First-principles data

We ran r2SCAN meta-GGA on SnV3 (Pm-3n) and found that its theoretical E_gap with SO coupling is 0.00 eV. Experimentally, it has a band gap of 0 eV (a metal, no gap).
We ran r2SCAN meta-GGA on YbB4 (P4/mbm) and found that its theoretical E_gap with SO coupling is 0.00 eV.
When InSc2Rb2Te6 (C2/m) is calculated with r2SCAN+rVV10, the theoretical E_gap with SO coupling is 0.00 eV.
We ran r2SCAN meta-GGA on In3Sc10Te3 (P-62m) and found that its theoretical E_gap with SO coupling is 0.00 eV.
We ran r2SCAN meta-GGA on TaBaO3 (Pm-3m) and found that its theoretical E_gap with SO coupling is 0.00 eV.
When MnCuTeO6 (P42nm) is calculated with r2SCAN+U, the theoretical E_gap with SO coupling is 0.00 eV.
When PdNiTe (Pnma) is calculated with r2SCAN meta-GGA, the theoretical E_gap with SO coupling is 0.00 eV.
We ran r2SCAN meta-GGA on Al3Hf2C4 (P63/mmc) and found that its theoretical E_gap with SO coupling is 0.00 eV.